Computed values

Experimentally, Hf1 O4 Si1 (I41/amd) has a volume of 10.73 Å³/atom (diffraction). When Hf1 O4 Si1 in #109 is calculated with DFT-r2SCAN, the average volume per atom is 10.2 A^3/atom. We ran MACE-MPA-0 (machine-learned potential) on Co2LiCuO8 in Immm and found that its average volume per atom is 9.8 A^3/atom. When Hg2 S5 Se1 Te4 Zn8 in #160 is calculated with PET-OMAD-S (machine-learned potential), the average volume per atom is 23.9 A^3/atom. In the lab, Cl1 K1 (Fm-3m) shows a volume of 31.08 Å³/atom (298 K, diffraction). We ran DFT (LDA) on Cl1 K1 and found that its average volume per atom is 28.3 A^3/atom. When Al3 Zn2 in #12 is calculated with DFT-PBEsol, the average volume per atom is 15.5 A^3/atom. We ran DFT (LDA) on Ga1 In1 S3 in #161 and found that its average volume per atom is 19.5 A^3/atom. When ordered W0.75Mo0.25Si2 in #71 is calculated with DFT-PBE, the average volume per atom is 13.7 A^3/atom. When Mo2 Ni2 W1 in #12 is calculated with PET-OMat-S (machine-learned potential), the average volume per atom is 13.9 A^3/atom. We ran MACE-MPA-0 (machine-learned potential) on CaPbB4C4 in I422 and found that its average volume per atom is 12.0 A^3/atom. When ordered Sr0.75Ca0.25Pb3 in #229 is calculated with DFT-r2SCAN, the average volume per atom is 31.1 A^3/atom. When ordered Sc0.5In0.5N in #65 is calculated with PET-OMAD-S (machine-learned potential), the average volume per atom is 11.9 A^3/atom. When Hg1 S4 Se2 Zn5 in #8 is calculated with Stillinger-Weber (force field), the average volume per atom is 21.8 A^3/atom. When B1 BaO is calculated with rigid-ion Morse (force field), the average volume per atom is 20.8 A^3/atom. When BaSrZr2O6 in P4/mmm is calculated with rigid-ion Morse (force field), the average volume per atom is 14.6 A^3/atom. When Tl4InGa3Se8 in P-42m is calculated with DFT-r2SCAN, the average volume per atom is 27.3 A^3/atom. We ran PET-OMat-S (machine-learned potential) on Al3 Ni2 Ti1 in #164 and found that its average volume per atom is 13.9 A^3/atom. Measurements on SrSb2O6 (P-31m) find a volume of 14.35 Å³/atom (294 K, diffraction). When rosiaite-type SrSb2O6 is calculated with DFT-PBE, the average volume per atom is 15.0 A^3/atom. We ran DFT-PBEsol on Co1 Mo1 Si4 in #65 and found that its average volume per atom is 12.7 A^3/atom. When ordered Zr0.25Ti0.75N in #12 is calculated with PET-OMat-S (machine-learned potential), the average volume per atom is 10.3 A^3/atom. We ran DFT-PBE on Ge1 Pb1 in #216 and found that its average volume per atom is 33.1 A^3/atom. We ran PET-OMAD-S (machine-learned potential) on C6 Nb3 Ta2 V1 in #12 and found that its average volume per atom is 10.7 A^3/atom. Measurements on CeSiO4 (I41/amd) find a volume of 12.49 Å³/atom (diffraction). We ran DFT-PBE on zircon-type CeSiO4 and found that its average volume per atom is 13.0 A^3/atom. We ran DFT-PBEsol on Ga2 S1 Se1 Te2 Tl2 in #6 and found that its average volume per atom is 27.0 A^3/atom. When ordered Mo0.5W0.5Si2 in #129 is calculated with PET-MAD-S 1.6 (machine-learned potential), the average volume per atom is 13.3 A^3/atom. When Pd4 S1 in #114 is calculated with DFT-PBEsol, the average volume per atom is 14.4 A^3/atom. We ran PET-MAD-S 1.6 (machine-learned potential) on Cl2 Mg1 Na4 Te2 in #139 and found that its average volume per atom is 25.4 A^3/atom. When Ge1 Sb2 Se2 Te2 in #166 is calculated with DFT-PBEsol, the average volume per atom is 26.3 A^3/atom. We ran SevenNet-0 (machine-learned potential) on Cd1 Pb1 Se1 Te1 in #160 and found that its average volume per atom is 29.1 A^3/atom. As measured, In2 O3 (R-3c) has a volume of 12.61 Å³/atom (diffraction). We ran DFT-PBEsol on In2 O3 in #12 and found that its average volume per atom is 13.1 A^3/atom. We ran SevenNet-l3i5 (machine-learned potential) on WMoO6 in P4mm and found that its average volume per atom is 14.5 A^3/atom. We ran EAM (force field) on Ag3 Au2 Pt1 in #5 and found that its average volume per atom is 16.2 A^3/atom. We ran DFT-PBEsol on PdTeSe in P3m1 and found that its average volume per atom is 21.4 A^3/atom.